Computed values

the strontium iron copper oxide Sr3FeCu2O6 (C2/m) was studied in HSE06, where its cell volume per atom equals 13.4 A^3/atom.
2H-WS2 was studied in rVV10 (remark: doubtful: two programs disagree under rVV10), where its lattice thermal conductivity parallel to c (300 K) equals 3.376 W/m-K. Measurements on WS2 (P63/mmc) find a thermal conductivity of 2.9 W/(m K) (along c, 295 K, frequency-domain thermoreflectance).
the Mo-Ru-Co compound MoRu3Co2 (P-6m2) was studied in PBEsol, where its lowest zone-centre optic mode frequency (negative when imaginary) equals 83.22 cm^-1.
Within r2SCAN, antiperovskite Mg3NBi is found to have a lowest zone-centre optic mode frequency (negative when imaginary) of 142.5 cm^-1, a lattice thermal conductivity at 300 K, averaged over x, y and z of 6.779 W/m-K and an isotopically pure lattice thermal conductivity κ_pure at 300 K, averaged over x, y and z of 6.911 W/m-K.
PtAsS (Pmn21) was studied in PBEsol (remark: without LO-TO splitting), where its top zone-centre optical mode equals 322 cm^-1.
AgCu2SbTe4 (I-42m) was studied in PBEsol, where its cell volume per atom equals 28.7 A^3/atom.
the calcium magnesium arsenide CaMg5As4 (P-3m1) ((10-10)-plane biaxial strain: -4.5%, cell clamped out of plane) was studied in r2SCAN, where its lowest zone-centre optic mode frequency (negative when imaginary) equals 77.52 cm^-1.
Within HSE06, Y2Pt3Cu (R-3m) (remark: doubtful: it includes the strain energy of another functional's geometry) is found to have a formation energy from the elements of -1.08 eV atom⁻¹.